DD-r2SCANH run on antifluorite lithia finished: E_g^dir − E_g (DD-r2SCANH) = 0.53 eV
DFT (r2SCAN) run on Cu2HfGa (space group Fm-3m) finished: computed band gap = 0.00 eV
r2SCAN+rVV10 run on Cd4BeSe5 (space group I-4) finished: magnetization M = 0.00 μB per atom
DFT (PBE) run on TiNi3 (space group R-3m) finished: volume = 11.8 Å³/atom; vs observed: TiNi3 (P63/mmc): volume = 11.67 Å³/atom (diffraction)
r2SCANh run on zinc metasilicate ilmenite finished: E_f = -2.41 eV/atom; vs observed: ZnSiO3 (phase not stated): formation enthalpy = -1262 kJ/mol, or -2.616 eV/atom
r2SCAN+rVV10 run on LiRuIF5 (space group P-1) finished: maximum on-site magnetic moment = 1.43 Bohr magnetons, μ_0M = 0.00 T, lowest energy among non-FM spin configurations, referenced to FM = -68 meV per magnetic atom
PBE linear response run on 2H-silver nickelate (space group P63/mmc), transition: Curie finished: paramagnetic Curie temperature θ_p from linear-response theory = 18 K
DFT (r2SCAN) run on CoPd2Te4 (space group C2/m) finished: maximum on-site magnetic moment = 1.58 Bohr magnetons, μ_0M = 0.00 T, magnitude of the spin polarization at the Fermi level = 0.0 %, lowest energy among non-FM spin configurations, referenced to FM = -9 meV per magnetic atom
DFT (PBE) run on VWNi2B2 (space group P21/m) finished: magnetization M = 0.00 μB per atom
r2SCAN+rVV10 run on SrScF5 (space group C2/c) finished: shear elastic modulus = 24.9 GPa, E-modulus = 66.6 GPa
HSEsol run on cesium hexachloroantimonate(V) (CsSbCl6) (space group F-43m) finished: computed band gap = 3.17 eV
DFT (r2SCAN) run on AgIrO3 (space group Fd-3m) finished: maximum on-site magnetic moment = 0.50 Bohr magnetons, μ_0M = 0.00 T, magnitude of the spin polarization at the Fermi level = 0.0 %, lowest energy among non-FM spin configurations, referenced to FM = -7 meV per magnetic atom
DFT (r2SCAN) run on vanadium dihydride (VH2) (space group I4/mmm) finished: E_f = -0.28 eV/atom
DFT (r2SCAN) run on ReGaSi (space group P4/mmm) finished: shear elastic modulus = 170.2 GPa, E-modulus = 409 GPa
the RPA on the volume (on PBEsol's orbitals) run on ZnGeN2 (space group I-42d) finished: equilibrium volume V_0 within the random phase approximation (RPA) = 11.42 Å³/atom; vs observed: ZnGeN2 (Pna21): volume = 11.40 Å³/atom (diffraction)
hybrid DFT (HSE06) run on KLaTiO4 (space group P21/m) finished: computed minimum direct band gap = 5.37 eV; vs observed: KLaTiO4 (P4/nmm): band gap = 4.09 eV (powder)